At the GW (G0W0 from PBE) level, CuAu-ordered AlGaN2 (+1.6% biaxial strain in the (001) plane) shows a computed minimum direct band gap of 4.225 eV.

At the rSCAN level, hexagonal silicon carbide [P63/mmc] shows a density of states N(E) averaged over approximately EF ± 0.2 eV of 0.075 states/eV per atom.

According to Stillinger-Weber (force field), sphalerite (zinc sulfide) (-3% biaxial strain in the (001) plane) has an atomic volume of 19.4 Å^3/atom. Experimentally, unstrained ZnS (F-43m) has a volume of 20.51 Å³/atom (diffraction).

According to GGA-PBEsol, rhombohedral BiNaSe2 [R-3m] has a GH of 22.10 GPa, a Hill Young's modulus EH of 55.45 GPa, a C11 of 78.01 GPa, a C12 of 23.04 GPa and a C13 of 23.39 GPa.

At the GGA-PBEsol level, monoclinic Mo2TiTa [P2/m] shows a room-temperature resistivity of 17.9 micro-ohm cm.

At the GGA-PBEsol level, rorisite (CaFCl) (remark: without LO-TO splitting) shows an ω_max(Γ) of 340 cm⁻¹.

According to r2SCAN+rVV10, cubic potassium tantalate [Pm-3m] has a computed minimum direct band gap of 3.245 eV. In the lab, KTaO3 (Pm-3m) shows a smallest direct gap of 4.15 eV (295 K, spectroscopic ellipsometry).

According to GGA-PBEsol, ε-tantalum nitride [P-62m] has an orientationally averaged unscreened plasma frequency of 3.266 eV, an in-plane Drude plasma frequency of 3.262 eV, a free-carrier plasma energy in the c direction of 3.276 eV, an orientation-averaged ρλ product of 34.35 10⁻¹⁶ Ω m², a basal-plane ρλ of 33.38 10⁻¹⁶ Ω m² and a ρ × λ parallel to the c axis of 36.47 10⁻¹⁶ Ω m².

At the GGA-PBEsol level, tetragonal yttrium dicarbide [I4/mmm] (+0.75% shear strain between [001] and [100]) shows a density of states N(E) averaged over approximately EF ± 0.2 eV of 0.255 states/eV per atom, a mean Fermi velocity ⟨vF⟩ of 9.390 10⁵ m/s, an orientationally averaged unscreened plasma frequency of 7.081 eV, an orientation-averaged ρλ product of 10.07 10⁻¹⁶ Ω m², an energy relative to the unstrained structure of 0.002 meV per atom and a shear stress component of 0.024 GPa.

According to GGA-PBEsol, hexagonal AuBaP [P63/mmc] has a C33 of 88.19 GPa, a C44 of 33.93 GPa, a νH of 0.270, a vL (polycrystal) of 3.778 km s⁻¹, a transverse sound velocity vt of the polycrystalline aggregate of 2.121 km s⁻¹ and a Debye temperature from elastic constants of 241.1 K.

At the r²SCAN level, AgAuI2 [I4/mcm] (on the lattice of AgTlI2) shows a mean NN distance of 3.102 Å and an avg. NN distance at the Au site (14 neighbors) of 3.836 Å.

According to r²SCAN, tetragonal GaYN2 [P-4m2] (-3% biaxial strain in the (001) plane) has an atomic volume of 14.4 Å^3/atom.

At the DFT-LDA level, tetragonal AlB2N2P [I-4m2] shows a computed energy gap of 0.84 eV.

At the r²SCAN level, tetragonal AlBN2 [P-4m2] (+1.5% shear strain between [001] and [100]) shows a computed minimum direct band gap of 3.687 eV.

At the PW91 level, beta-tin silicon [I41/amd] shows a density of states N(E) averaged over approximately EF ± 0.2 eV of 0.358 states/eV per atom, a mean Fermi velocity ⟨vF⟩ of 12.71 10⁵ m/s, an orientationally averaged unscreened plasma frequency of 10.43 eV, an in-plane Drude plasma frequency of 10.34 eV, a free-carrier plasma energy in the c direction of 10.62 eV and an orientation-averaged ρλ product of 6.378 10⁻¹⁶ Ω m².

According to GGA-PBE, tetragonal Pt2Mo5W [P-4m2] has a density of states N(E) averaged over approximately EF ± 0.2 eV of 0.929 states/eV per atom.

At the GGA-PBEsol level, half-Heusler NiScSb shows a length of lattice vector a of 6.030 Å, a D_calc of 6.827 g/cc and a mean NN distance of 2.611 Å. In the lab, it shows a = 6.07 Å (X-ray diffraction).

According to GGA-PBE, tetragonal Al2InNAs2 [I-4m2] (remark: without LO-TO splitting) has an ω_max(Γ) of 429 cm⁻¹.

At the GGA-PBE level, CsNa3F4 [Pm-3m] shows an average electronic part of the relative permittivity of 2.036, a n∞ (orientational average) of 1.427 and an extraordinary minus ordinary refractive index of 0.000.

According to DFT-LDA, indium phosphide (remark: without LO-TO splitting) has an ω_max(Γ) of 303 cm⁻¹. Measurements on it find a highest zone-centre phonon of 306.9 cm⁻¹ (zinc blende (B3), confocal micro-Raman).

According to DFT-LDA, 1T-SnSSe (+2% biaxial strain in the (0001) plane) has an energy relative to the unstrained structure of 6.177 meV per atom and a mean in-plane stress (negative in compression) of 2.052 GPa.

According to GGA-PBEsol, cubic Pt4Lu3YSb4 [P-43m] has a GH of 53.95 GPa, a Hill Young's modulus EH of 139.7 GPa, a highest Γ-point phonon frequency of the simulation cell of 203.0 cm⁻¹, an alloy formation enthalpy from the F-43m parent compounds YPtSb and LuPtSb of 0.706 meV per atom, a νH of 0.295 and a vL (polycrystal) of 4.012 km s⁻¹.

At the r²SCAN level, rock-salt hafnium nitride (at 10 GPa) shows a computed energy gap of 0.00 eV. As measured, HfN (Fm-3m) at ambient pressure has a band gap of 0 eV (a metal, no gap).

According to GGA-PBEsol, tetragonal AlVN2 [P-4m2] has a density of states N(E) averaged over approximately EF ± 0.2 eV of 0.662 states/eV per atom, a mean Fermi velocity ⟨vF⟩ of 1.872 10⁵ m/s, a near-EF spin polarization of 46.31 %, a GH of 61.17 GPa, a Hill Young's modulus EH of 164.6 GPa and a C11 of 250.0 GPa.

According to GGA-PBEsol, trigonal ZnHgMgTe3 [P3m1] has a directional harmonic mean hole mass ⟨1/mh*⟩⁻¹ of 0.114 mₑ, a GH of 14.88 GPa, a Hill Young's modulus EH of 39.91 GPa, a C11 of 64.77 GPa and a C12 of 30.29 GPa.

At the GGA-PBEsol level, hexagonal TaTiN2 [P-6m2] shows a density of states N(E) averaged over approximately EF ± 0.2 eV of 0.438 states/eV per atom, a mean Fermi velocity ⟨vF⟩ of 3.926 10⁵ m/s, a GH of 180.4 GPa, a Hill Young's modulus EH of 456.6 GPa, a C11 of 616.3 GPa and a C12 of 189.5 GPa.

According to r²SCAN, hexagonal niobium carbide [P-6m2] (remark: without LO-TO splitting) has an ω_max(Γ) of 496 cm⁻¹. Measurements on NbC (Fm-3m) find a zone-centre TO phonon of 17 THz (zone-centre optical mode, TO and LO not distinguished).

According to PET-OMat-S (machine-learned potential), rock-salt strontium selenide [Fm-3m] (-2.4% biaxial strain in the (001) plane) has a directionally averaged lattice thermal conductivity κL at room temperature of 15.18 W/m·K, a lattice thermal conductivity κ⊥ (normal to c) at room temperature of 17.31 W/m·K, a c-axis κ_lat at room temperature of 10.92 W/m·K and an orientation-averaged phonon thermal conductivity at room temperature for isotopically pure material of 16.11 W/m·K.

According to PET-OMAD-S (machine-learned potential), orthorhombic disilicon dinitride oxide [Cmc21] (at 4 GPa) has a bulk modulus K of 128 GPa.

At the EAM (force field) level, W3Cu [Pm-3m] shows an atomic volume of 16.1 Å^3/atom.

According to GGA-PBE, BaNi2P2 [I4/mmm] has a density of states N(E) averaged over approximately EF ± 0.2 eV of 0.743 states/eV per atom.

According to GGA-PBEsol, cubic lead chloride [Fm-3m] has a me* of 0.45 mₑ.